Formula  Symmetry  Theory  Result  expt.
Cs6I2Te  Fm-3m  DFT (PBE)  volume per atom 79 Å3/atom  -
Li2Ni2O6Te  C2/m  r²SCAN+U  mass density 5.23 g cm⁻³; energy above the lowest-energy combination of other phases 14 meV atom⁻¹  -
HfSeTe  P3m1  HSE06 hybrid DFT  calculated lowest direct bandgap 1.32 eV  -
FeVO4 (iron(III) vanadate)  Pnc2  r2SCAN meta-GGA  net spin moment 0.0 μB per atom  -
KTl2  P6/mmm  r2SCAN meta-GGA  net spin moment 0.0 μB per atom  -
Al3AsO6  R3  r²SCAN+rVV10  shear modulus G 49 GPa; E-modulus 122 GPa  -
K2Nb2O5S  P4mm  r²SCAN+rVV10  mass density 3.95 g cm⁻³; energy above the lowest-energy combination of other phases 67 meV atom⁻¹; crystal binding energy relative to isolated atoms 5.78 eV per atom  -
LiOH (anhydrous lithium hydroxide)  Cc  r²SCAN+rVV10  mass density 1.75 g cm⁻³; crystal binding energy relative to isolated atoms 3.85 eV per atom  LiOH (P4/nmm): cohesive energy 266.48 kcal/mol (single crystal, atomization enthalpy at 298.15 K); LiOH (tetragonal, P4/nmm): density 1.46 g/cm³ (298 K)
HfNiSc  Fmmm  DFT (PBE)  volume per atom 18 Å3/atom  -
CsTe3Ti2  Cmcm  r2SCAN meta-GGA  ΔHf -1.0 eV per atom  -
Ba2AuAs  Fm-3m  r²SCAN+rVV10  ΔHf -1.1 eV per atom  -
orthorhombic AISe  -  DFT (PBE)  mass density 5.45 g cm⁻³; crystal binding energy relative to isolated atoms 2.94 eV per atom; density of states at the Fermi energy 0.00 per eV per atom  AgInSe2 (I-42d): cohesive energy 3.122 eV per atom (mass spectrometry); AgInSe2 (chalcopyrite, I-42d): density 5.8 g/cm³
HO4V2  Pmc2_1  r²SCAN+U  volume per atom 10 Å3/atom  -
As3Be3CuNa2  Imm2  r²SCAN+rVV10  volume per atom 16 Å3/atom  -
Ba3FeO5Sr  Cmcm  r²SCAN+U  mass density 5.58 g cm⁻³; energy above the lowest-energy combination of other phases 73 meV atom⁻¹  -
Cs3GeTe3  C2/m  DFT (PBE)  volume per atom 49 Å3/atom  Cs3GeTe3 (C2/c): volume 43.44 Å³/atom (diffraction)
AuNa3P2  P-1  DFT (PBE)  net spin moment 0.0 μB per atom  -
MnNbSi  P-62m  DFT (PBE)  volume per atom 14 Å3/atom  volume 14.07 Å³/atom (diffraction)
Ba2LuO6Ru  Fm-3m  DFT (PBE)  volume per atom 14 Å3/atom  volume 14.15 Å³/atom (diffraction)
NaO6Tc2Y  P2_1/m  r2SCAN meta-GGA  maximum local magnetic moment 1.53 μB; magnetisation μ0M 0.00 T; E(lowest non-FM order) − E(FM) -220 meV per magnetic atom  -
BaBiLi  P6_3/mmc  HSE06 hybrid DFT  volume per atom 33 Å3/atom  -
COs3Ta  Pm-3m  r2SCAN meta-GGA  net spin moment 0.0 μB per atom  -
O3SiV  R-3  r²SCAN+U  maximum local magnetic moment 2.13 μB; magnetisation μ0M 0.00 T; E(lowest non-FM order) − E(FM) -340 meV per magnetic atom  -
Sc2Pt  Pnma  r2SCAN meta-GGA  shear modulus G 29 GPa; E-modulus 79 GPa  -